Simulation summary

At the HSE06@PBE level, a 2D sheet of hexagonal ordered In0.5Ga0.5S (space group P63mc) (1 layer) (remark: doubtful) shows an ionization energy of 7.07 eV.
According to GGA-PBEsol, a (11-20)-oriented trigonal CaAlAs surface (space group P3m1) (9.9 Å film) has an ionization energy of 3.72 eV.
At the HSE06@PBE level, a 2D sheet of monoclinic SnPtS2Se2 (space group P2/m) (2 layers) shows an ionization energy of 6.11 eV.
According to GGA-PBE, a (110)-oriented zinc-blende cadmium selenide surface (space group F-43m) (11.0 Å film) has an ionization energy of 5.67 eV. As measured, CdSe (wurtzite, P63mc) has an ionisation energy of 6.62 eV ((110) face, photothreshold).
According to r²SCAN, a (110)-oriented chalcopyrite copper indium telluride surface (4.5 Å film) has an ionization energy of 4.96 eV.
According to AM05, the (0001) surface of β-Si3N4 (space group P63/m) (7.3 Å film) has an ionization energy of 5.65 eV.
At the GGA-PBE level, a (001)-oriented orthorhombic MgTiN2 surface (space group Pnma) (10.7 Å film) shows an ionization energy of 4.05 eV.
At the GGA-PBE level, a 2D sheet of rhombohedral NiTiCl6 (space group R3) (2 layers) shows an ionization energy of 6.91 eV.
According to PBE+D3(BJ), a 2D sheet of β-indium monoselenide (space group P63/mmc) (1 layer) has an ionization energy of 6.00 eV.
According to PW91, a (0001)-oriented phenacite-type germanium(IV) nitride surface (7.7 Å film) has an ionization energy of 5.99 eV.
At the PBEsol+D3 level, a 2D sheet of monoclinic arsenic(III) telluride (As2Te3) (space group C2/m) (1 layer) shows an ionization energy of 4.77 eV.
According to GGA-PBE, a (010)-oriented monoclinic Ga2Al2N3As surface (space group Cm) (6.8 Å film) has an ionization energy of 5.15 eV.
According to LAK, a (10-10)-oriented wurtzite magnesia surface (space group P63mc) (8.6 Å film) has an ionization energy of 5.77 eV. Experiment gives MgO (Fm-3m) an ionisation energy of 6.7 eV (MIES).
According to HSE, a 2D sheet of Pt6TeSe10S (remark: doubtful) has an ionization energy of 5.97 eV.
At the GGA-PBE level, a 2D sheet of Cd4IBr5Cl2 (remark: doubtful) shows an ionization energy of 7.02 eV.
At the PBE0@PBE level, the (100) surface of GeSi5 (space group Imm2) (3.9 Å film, hydrogen-capped) shows an ionization energy of 5.84 eV.
At the GGA-PBE level, a (001)-oriented monoclinic hafnium dioxide surface (space group P21/c) (5.2 Å film) shows an ionization energy of 7.08 eV.
According to GGA-PBE, the (110) surface of CuAlTe2 (space group I-42d) (8.6 Å film) has an ionization energy of 5.02 eV.
At the GGA-PBE level, a (010)-oriented orthorhombic In3P2Sb surface (space group Imm2) (6.4 Å film) shows an ionization energy of 4.57 eV.
At the GGA-PBEsol level, the (11-20) surface plane of rhombohedral calcium nitride chloride (Ca2NCl) (space group R-3m) (10.9 Å film) shows an ionization energy of 3.00 eV.
At the HSEsol level, a sheet of Cr2Br3Cl3 (remark: doubtful) shows an ionization energy of 7.79 eV.
At the HSE03 level, a (11-20) slab of ordered In0.5Al0.5P (about 8 Å thick ({110} on the underlying cubic axes), with Sb for the outermost P) shows an ionization energy of 5.46 eV.
At the r2SCAN+D3(BJ)-ATM level, a (010)-oriented monoclinic ordered In0.5Ga0.5N surface (space group Cm) (8.4 Å film) shows an ionization energy of 5.65 eV.
At the HSE level, a 2D sheet of ScInSb4Se8Br2 shows an ionization energy of 5.83 eV.
At the HSE06@PBE level, a (110)-oriented rock-salt lithium chloride surface (9.1 Å film) shows an ionization energy of 7.68 eV.
According to rev-vdW-DF2, a 2D sheet of orthorhombic ordered GeS0.5Se0.5 (space group Pmc21) (1 layer) has an ionization energy of 4.79 eV. In experiments on GeS0.5Se0.5 (alloy, Pnma), the ionisation energy is 5.6 eV (XPS).
At the vdW-DF-cx level, a 2D sheet of hexagonal boron nitride (BN) (space group P-6m2) (2 layers) (remark: doubtful) shows an ionization energy of 5.98 eV.
According to HSE06@PBE, the (100) surface of Ga2AlPAs2 (space group I-4m2) (7.9 Å film) has an ionization energy of 5.59 eV.
At the r²SCAN level, a (110)-oriented orthorhombic Ba2PtH6 surface (space group Cmce) (5.4 Å film) shows an ionization energy of 3.81 eV.
According to DFT-LDA, a 2D sheet of monoclinic ordered Sn0.75Si0.25S2 (space group C2/m) (1 layer) has an ionization energy of 6.76 eV.
At the r²SCAN level, a 2D sheet of BiSbSeSTe shows an ionization energy of 6.00 eV.
At the GGA-PBEsol level, a (11-20)-oriented hexagonal ordered MgCl1.5Br0.5 surface (space group P-6m2) (4.3 Å film) shows an ionization energy of 7.04 eV.